| compound | symmetry | case | method | remark | result | lab value |
|---|---|---|---|---|---|---|
| Er-substituted AlN in the rocksalt structure (Er cation-site fraction 16.7%) | - | fully relaxed, single Al40Er8N48 SQS | r2SCAN+rVV10 | not checked against measurements | a-axis length 4.218 Å | - |
| MgAl2Si2 | P-3m1 | - | r²SCAN | - | unit cell dimension a 4.062 Å; cell parameter along the c axis 6.678 Å | MgAl2Si2 (P-3m1): a = 4.05, c = 6.74 Å (nanostructure) |
| perovskite phase of BaTiO3 | - | P4mm film in (001) orientation, in-plane lattice locked to SrRuO3, pseudocubic axes labeled so that a ≤ b | LDA | not checked against measurements | unit-cell dimension a 3.864 Å; lattice parameter b 3.864 Å; unit-cell edge length c 4.064 Å; formula-unit volume 60.69 Å^3; mean angle subtended at a shared anion by adjacent octahedral cations 173.9 deg | - |
| GaN:Be,O (rock salt, Be cation fraction 2.08%, O anion fraction 2.08%) | - | fully relaxed, single Ga47BeN47O SQS | PBEsol | not checked against measurements | a-axis length 4.218 Å | - |
| Lu-substituted wurtzite Al0.75Sc0.25N (8.33% cation-site substitution) | - | fully relaxed, single Al32Sc12Lu4N48 SQS | r2SCAN+rVV10 | not checked against measurements | a-axis length 3.275 Å; cell parameter c 5.019 Å | - |
| substoichiometric polar Pca2_1 ZrO2 with uncompensated oxygen vacancies occupying 1.56% of the O sublattice | - | epitaxial (111) film, in-plane biaxial strain of 0%, Zr32O63 supercell | LDA | not checked against measurements | a-axis length 5.211 Å; lattice constant b 5.017 Å; cell parameter c 5.021 Å | - |
| layered hexagonal (held flat) AlN with Mg on 4.17% of the cation sites and Ta on 2.08% of the cation sites | - | stress-free, one quasi-random Al45Mg2TaN48 cell | PBEsol | not checked against measurements | a-axis length 3.319 Å; cell parameter c 4.161 Å | - |
| hexagonal wurtzite Al0.75Sc0.25N having Zn on 18.8% of its cation sites and compensating vacancies on 6.25% of its N sites | - | fully relaxed, single Al27Sc12Zn9N45 SQS | PBEsol | not checked against measurements | a-axis length 3.275 Å; cell parameter c 5.049 Å | - |
| 180° domain wall on the (21-30) plane in wurtzite Al0.583Sc0.417N | - | kinked IDB*, kink spacing 2½ cells, migrating by kink motion, single random configuration of 216 sites | r2SCAN+rVV10 | - | single-domain lattice constant a 3.305 Å; monodomain lattice parameter c 4.990 Å | - |
| zinc blende GaN with In on 50% of the cation sites | - | stress-free, one quasi-random Ga24In24N48 cell | r²SCAN | not checked against measurements | a-axis length 4.745 Å | - |
| wz-AlN containing Mg and Hf at overall cation-site fractions of 12.5% and 12.5%, with both dopants limited to every other (0001) cation layer | - | fully relaxed Al36Mg6Hf6N48 supercell | r²SCAN | not checked against measurements | a-axis length 3.198 Å; cell parameter c 5.067 Å | - |
| Al,Ga-codoped polar orthorhombic (Pca2_1) Hf0.5Zr0.5O2 with Al on 3.12% and Ga on 3.12% of the cation sites and compensating vacancies on 1.56% of the O sites | - | fully relaxed, single Hf15Zr15AlGaO63 SQS | PBEsol | not checked against measurements | a-axis length 5.233 Å; lattice constant b 5.018 Å; cell parameter c 5.050 Å | - |